formula; symmetry; case; expt.; theory; remark; result
InB7N8; Pmm2; -; -; LDA; -; DOS within ~0.4 eV of EF 0.042 states/eV per atom
BaHfNi4Al6; P6/mmm; uniaxial strain ε = -1% along [1-100]; -; GGA-PBEsol; -; "DOS within ~0.4 eV of EF 0.578 states/eV per atom; strain energy per atom 0.217 meV atom⁻¹; σ_uniaxial (tensile > 0) -1.073 GPa"
Sr3Fe2O5Br2; I4/mmm; -; ordered moment 4.08 μB (for Fe, 4 K, neutron powder diffraction); optB88-vdW; not the ground state; "DOS within ~0.4 eV of EF 0.336 states/eV per atom; spin polarization P close to the Fermi level -25.65 %; maximum local spin moment 3.286 μ_B"
Nb4CN3; Cm; -; -; SCAN; -; DOS within ~0.4 eV of EF 0.331 states/eV per atom
HfTiOs2As2; Amm2; (100) plane strained biaxially by +1%, remaining dimensions unchanged; -; LDA; doubtful: the average over energy may be far from the value at the Fermi level itself, and can even change the other way; DOS within ~0.4 eV of EF 0.596 states/eV per atom
CoPdSi4; R-3m; uniaxial strain ε = -1% along [0001]; -; r²SCAN; doubtful: the average over energy may be far from the value at the Fermi level itself, and can even change the other way; DOS within ~0.4 eV of EF 0.208 states/eV per atom
HfWTi2O8; Cm; uniaxial strain ε = +3% along [010]; -; LDA; -; "DOS within ~0.4 eV of EF 0.307 states/eV per atom; strain energy per atom 10.92 meV atom⁻¹; σ_uniaxial (tensile > 0) 9.656 GPa"
Ru3NiSi8; Cmmm; -; -; GGA-PBEsol; doubtful; DOS within ~0.4 eV of EF 0.464 states/eV per atom
CoNi3Si8; P4/mmm; (001)-plane biaxial strain: -1%; -; LDA; -; DOS within ~0.4 eV of EF 0.225 states/eV per atom
Hf2Ti2AlN3; P-3m1; -; -; WC; -; DOS within ~0.4 eV of EF 0.291 states/eV per atom
InAg3O2; Cmme; at 6 GPa; -; GGA-PBEsol; -; DOS within ~0.4 eV of EF 0.204 states/eV per atom
PbInO3; Pm-3m; -; -; GGA-PBE; doubtful; DOS within ~0.4 eV of EF 0.725 states/eV per atom